Task: estimate the GGA-PBEsol result for ordered Sn0.5Si0.125Ge0.375 (Cm, monoclinic) (under biaxial strain of -3% in the (001) plane).
Answer: length of lattice vector a 15.46 angstrom, unit cell dimension b 4.148 angstrom, lattice constant c 7.493 angstrom, calculated density 5.535 g/cm^3, mean nearest-neighbour distance 2.524 angstrom and minimum distance from Si to its nearest neighbors 2.427 angstrom

Q: What does r²SCAN give for CsCl-type AgLa (Pm-3m) (+1% biaxial strain in the (001) plane)?
A: The N(E) within ~0.2 eV of EF is 0.887 states/eV per atom and the mean Fermi velocity ⟨vF⟩ is 5.195 10⁵ m/s.

Experiment gives ZnMn (Pm-3m) a volume of 14.47 Å³/atom (diffraction).
Task: estimate the GGA-PBE result for ZnMn (Pm-3m, cubic).
Answer: V/N 13 Å³ per atom

Q: What does WC give for Cu3Se2 (P4mm, tetragonal)?
A: The wavenumber of the lowest-lying optical phonon at the Brillouin zone centre (negative if imaginary) is 85.62 cm^-1.

Q: What does PBE0 give for InAl2N3 (P3m1, trigonal)?
A: The computed Eg is 2.9 eV.

Q: What does GLLB-SC give for ordered Hf0.75Zr0.25S2 (C2/m, monoclinic) (under uniaxial strain of +3% in the [001] direction)?
A: The harmonic mean of the directional hole effective masses is 0.730 m_e.

Task: estimate the rVV10 result for CdGe2HfO5 (P3m1, trigonal).
Answer: calculated density 6.307 g/cm^3, mean nearest-neighbour distance 2.122 angstrom, length of lattice vector a 3.348 angstrom, lattice constant c 14.00 angstrom and average of the 3 shortest interatomic distances from the Cd site 2.101 angstrom

Task: estimate the DFT-LDA result for α-tin selenide (Pnma, orthorhombic) (under biaxial strain of -1.2% in the (100) plane) (remark: doubtful: the gap is so narrow that the bands may be inverted).
Answer: electron band mass 0.16 m_e

Task: estimate the RPBE result for ordered Sn1.5Ge1.5N4 (C2, monoclinic) (+1% axial strain along [100] at fixed cross-section).
Answer: electron band mass 0.12 m_e

Task: estimate the GGA-PBE result for IrPd2NiGe2 (P-4m2).
Answer: V/N 15 Å³ per atom

Q: What does DFT-LDA give for MgGeO2 (P4/nmm, tetragonal)?
A: The V/N is 12 Å³ per atom.

Task: estimate the MACE-MPA-0 (machine-learned potential) result for Na2Bi2SO3 (Imm2, orthorhombic) (under an applied pressure of 1 GPa).
Answer: V/N 20 Å³ per atom